Simulation summary

PBE+D3 run on monoclinic Sn4SSe7 (space group Pm) finished: theoretical band gap = 0.39 eV
PBEsol+SOC run on hcp Cd (space group P63/mmc) finished: theoretical band gap = 0.00 eV; vs expt.: band gap = 0 eV (a metal, no gap)
DFT (LDA) run on orthorhombic BN (space group Fmm2), isolated sheet, 3 layers thick finished: theoretical band gap = 3.65 eV; vs expt.: BN (hexagonal, trilayer, P63/mmc): band gap = 6.2 eV (few layers, doped, 3 layers, 4.7 K, scanning tunnelling spectroscopy)
DFT (LDA) run on TiCoSi (space group Pnma), (001) surface, 13.8 Å film finished: theoretical band gap = 0.00 eV
HSE06@PBE run on orthorhombic tridymite (SiO2) (space group C2221) finished: theoretical band gap = 7.27 eV; vs expt.: SiO2 (amorphous, fused silica): band gap = 9.0 eV (298 K)
hybrid DFT (HSE06) run on trigonal In2CO (space group P3m1) finished: theoretical band gap = 0.00 eV
DFT-PBE run on tetragonal gadolinium ruthenium palladium silicide GdRuPdSi2 (space group I-4m2), (100) slab, film thickness 8.2 Å finished: theoretical band gap = 0.00 eV
HSE06@PBE run on monoclinic ZrO2 (space group P21/c), (010) surface, 7.8 Å film finished: theoretical band gap = 3.53 eV; vs expt.: bulk ZrO2 (P21/c): band gap = 5.5 eV